First-principles data

Task: estimate the DFT (PBEsol) result for CoFe (space group Cmmm).
Answer: atomic volume 11.0 Å3/atom
In the lab, CoFe (Pm-3m) shows a volume of 11.66 Å³/atom (diffraction).

Task: estimate the MS2 result for an ultrathin sheet of ordered MoS$_{1.5}$Se$_{0.5}$ (fixed Sn$_{2}$S$_{3}$Se cell) (remark: doubtful).
Answer: WF 5.50 eV

Task: estimate the r2SCAN+rVV10 result for Cl$_{4}$I$_{4}$SbV (space group Pmmm).
Answer: calculated energy gap 0.00 eV

Q: What does DFT (PBEsol) give for RuNiGeSi (space group P4mm)?
A: The electronic density of states near the Fermi level (within about 0.2 eV) is 0.345 states/eV per atom, the orientationally averaged unscreened plasma frequency is 4.841 eV, the free-carrier plasma energy in the ab plane is 5.176 eV, the Drude plasma energy ħω_p along the c axis is 4.090 eV, the direction-averaged ρλ is 12.64 10⁻¹⁶ Ω m² and the resistivity–mean free path product in the basal plane is 11.25 10⁻¹⁶ Ω m².

Task: estimate the rSCAN result for Mo$_{2}$TaTe$_{8}$W (space group Pm).
Answer: calculated energy gap 0.00 eV

Task: estimate the DFT (PBE) result for Co$_{3}$Cu$_{5}$Ru$_{2}$ (space group P-6m2).
Answer: atomic volume 12.2 Å3/atom

Q: What does LAK give for KAu4In6 (space group P-6m2)?
A: The electronic density of states near the Fermi level (within about 0.4 eV) is 0.325 states/eV per atom.

Task: estimate the DFT (PBEsol) result for AlSe$_{3}$Y (space group R32).
Answer: atomic volume 24.2 Å3/atom